{"formula": "C", "sg": "Fd-3m", "case": "-3% biaxial strain in the (001) plane", "observed": "unstrained C (diamond, Fd-3m): band gap 5.5 eV (bulk)", "xc": "HSE06", "calculated band gap [eV]": 4.99}
{"formula": "ScBiMn₂O₆", "sg": "R3, #146", "case": "+3.6% uniaxial strain along [0001]", "xc": "MACE-MPA-0 (machine-learned potential)", "strain energy [meV atom⁻¹]": 6.679, "axial stress under uniaxial loading (tensile positive) [GPa]": 4.655}
{"formula": "rock-salt scandium monoarsenide", "sg": "Fm3̄m, #225", "xc": "PBEsol", "remark": "without LO-TO splitting", "highest-frequency Γ mode without LO–TO splitting [cm-1]": 249}
{"formula": "Co₃Cu₃Sn₂", "sg": "R3m, #160", "xc": "PBE", "DOS within ~0.2 eV of EF [states/eV per atom]": 1.053, "DOS spin polarization near EF [%]": -60.57, "max. atomic spin moment ms [μ_B]": 1.514}
{"formula": "ordered Sn₀.₂₅Si₀.₇₅O₂", "sg": "Cmmm, #65", "case": "-2.4% uniaxial strain along [001]", "xc": "LDA", "strain energy [meV atom⁻¹]": 8.717, "axial stress under uniaxial loading (tensile positive) [GPa]": -13.41}
{"formula": "Ga₂Ge₂S₅", "case": "two-dimensional crystal", "xc": "r²SCAN", "calculated band gap [eV]": 0.00}
{"formula": "KMnHf₂F₁₁", "sg": "P1̄, #2", "xc": "r²SCAN", "max. atomic spin moment ms [μ_B]": 4.650}
{"formula": "Ca₄Cl₅F₃", "sg": "P4̄3m, #215", "xc": "PET-MAD-S 1.6 (machine-learned potential)", "atomic volume [Å³/atom]": 21.1}
{"formula": "hexagonal diamond elemental tin", "observed": "Sn (I41/amd): volume 27.05 Å³/atom (diffraction)", "xc": "PBEsol", "atomic volume [Å³/atom]": 34.8}
{"formula": "Fe₂CoNiB₄", "sg": "Pm, #6", "xc": "PET-OMat-S (machine-learned potential)", "atomic volume [Å³/atom]": 7.9}
{"formula": "LaAuCdCu", "sg": "F4̄3m, #216", "xc": "PBEsol", "DOS within ~0.2 eV of EF [states/eV per atom]": 0.879, "avg. Fermi velocity vF [10⁵ m/s]": 4.563}
{"formula": "CoRhAl", "sg": "P3m1", "xc": "WC", "calculated band gap [eV]": 0.00}
{"formula": "YSc₂In₂N₅", "sg": "R3m, #160", "case": "+3% biaxial strain in the (0001) plane, other dimensions held", "xc": "PBE", "mean nearest-neighbour (NN) spacing [Å]": 2.360, "minimum distance from Sc to its nearest neighbors [Å]": 2.314, "largest Sc–ligand distance in the first coordination shell [Å]": 2.382}
{"formula": "BaPbO3", "sg": "Imma", "case": "-0.5% uniaxial strain along [100]", "xc": "PET-OMAD-S (machine-learned potential)", "remark": "without LO-TO splitting", "highest-frequency Γ mode without LO–TO splitting [cm-1]": 578}
{"formula": "Sr₂VTeO₆", "sg": "R3̄m, #166", "xc": "PBE+U", "lattice constant a [Å]": 5.809, "c-axis lattice parameter [Å]": 28.88}
{"formula": "ordered Sn₀.₂₅Si₀.₇₅", "sg": "P3m1, #156", "case": "+1.6% uniaxial strain along [11-20]", "xc": "PET-OMAD-S (machine-learned potential)", "strain energy [meV atom⁻¹]": 1.653, "axial stress under uniaxial loading (tensile positive) [GPa]": 1.438}